Calculated properties

compound  symmetry  system  method  remark  result  measured
Cu$_{2}$Ir  Cmcm  -  HSE06 hybrid DFT  -  calculated bandgap energy 0.00 eV  -
CuAg$_{2}$C$_{3}$N$_{3}$Se$_{2}$S  Cm  -  DFT (PBEsol)  -  hole effective mass (harmonic mean over directions) 0.577 m₀; shear modulus (VRH average) 8.96 GPa; Young's modulus (Voigt–Reuss–Hill average) 24.83 GPa; maximum phonon frequency at Γ (simulation cell) 2189 cm-1; alloy formation enthalpy from the Cm parent compounds CuAg$_{2}$C$_{3}$N$_{3}$S$_{3}$ and CuAg$_{2}$C$_{3}$N$_{3}$Se$_{3}$ 1.898 meV atom⁻¹; Poisson's ratio (Hill) 0.385  -
ScNiCoIn  F-43m  -  PET-OMat-S (machine-learned potential)  -  lowest zone-center optical phonon frequency (negative if imaginary) 153.8 cm-1  -
K$_{2}$NaH$_{2}$F  Cm  under biaxial strain of -1.2% in the (001) plane  DD-RSH-CAM  -  calculated bandgap energy 6.61 eV  -
CuV$_{2}$O$_{6}$  P$\bar{1}$  -0.5% [001] uniaxial strain  HSE06 hybrid DFT  -  largest V–ligand distance in the first coordination shell 1.970 Å; mean ε$_{trans}$ 0.020 %  -
Ga4PN2Sb  Pm  -  HISS  -  incompressibility 113 GPa  -
cubic BaFeO$_{3}$  Pm$\bar{3}$m  P = 6 GPa  r2SCAN meta-GGA  -  magnetic moment per atom 0.80 μ_B/atom  BaFeO3 (cubic perovskite, Pm-3m) at ambient pressure: saturation moment per atom 0.7 μB (powder, in a saturating field, magnetisation)
Ta$_{2}$WMoC$_{4}$  P3m1  at the lattice parameters of Ta$_{2}$WMoN$_{4}$  r2SCAN meta-GGA  -  electronic DOS in a window of about ±0.2 eV centered on the Fermi energy 0.570 states/eV per atom  -
Cd$_{3}$Hg$_{2}$S$_{4}$Te  Imm2  P = 2 GPa  r2SCAN+D4  -  calculated smallest direct gap 0.369 eV  -
Sb$_{2}$PS$_{2}$  C2/m  -  rVV10  -  shear modulus (VRH average) 21.14 GPa; Young's modulus (Voigt–Reuss–Hill average) 52.67 GPa; maximum phonon frequency at Γ (simulation cell) 415.5 cm-1; Poisson's ratio (Hill) 0.246  -
CoCu$_{2}$In$_{2}$  P3m1  P = 16 GPa  HISS  -  cell volume per atom 14.9 Å³/atom  -
In6As5N  P31m  -  PBE0  -  calculated bandgap energy 0.63 eV  -
AgCu$_{2}$AlO$_{4}$  I$\bar{4}$2m  -  DFT (PBEsol)  -  cell volume per atom 11.2 Å³/atom  -
Li$_{4}$AgAu$_{3}$Se$_{4}$  C2/m  at the lattice parameters of Li$_{4}$AgAu$_{3}$S$_{4}$  HSE06 hybrid DFT  -  calculated bandgap energy 1.91 eV  -
NaLiZnO$_{2}$  P3m1  -  DSH  -  calculated bandgap energy 4.90 eV  -
In$_{5}$As$_{4}$Sb  R3m  -  PET-OMAD-S (machine-learned potential)  without LO-TO splitting  highest-frequency Γ mode without LO–TO splitting 216 cm-1  -
Cd$_{5}$Hg$_{3}$S$_{8}$  P3m1  -  DFT (PBEsol)  -  cell volume per atom 25.0 Å³/atom  -
MgLa2Al7  P-4m2  -  DFT (PBEsol)  -  formation energy per atom -0.32 eV/atom  -
tetragonal SrNbO$_{3}$  -  -  r2SCAN meta-GGA  -  electronic DOS in a window of about ±0.4 eV centered on the Fermi energy 0.261 states/eV per atom  -
PbGeSi$_{6}$  R3m  -  LAK  doubtful: it includes the strain energy of another functional's geometry  formation energy per atom 0.20 eV/atom  -
In$_{4}$As$_{3}$P  Cm  -  r2SCAN meta-GGA  -  formation energy per atom -0.38 eV/atom  -
B1 ScS  -  -2.25% uniaxial deformation along [001], cell otherwise fixed  PET-MAD-S 1.6 (machine-learned potential)  without LO-TO splitting  highest-frequency Γ mode without LO–TO splitting 373 cm-1  -
Li$_{2}$MgI$_{4}$  Cmmm  -  optB88-vdW  -  formation energy per atom -1.51 eV/atom  -
Sn$_{2}$S$_{3}$Se  Ima2  under biaxial strain of -1% in the (001) plane  r2SCAN meta-GGA  without LO-TO splitting  highest-frequency Γ mode without LO–TO splitting 317 cm-1  -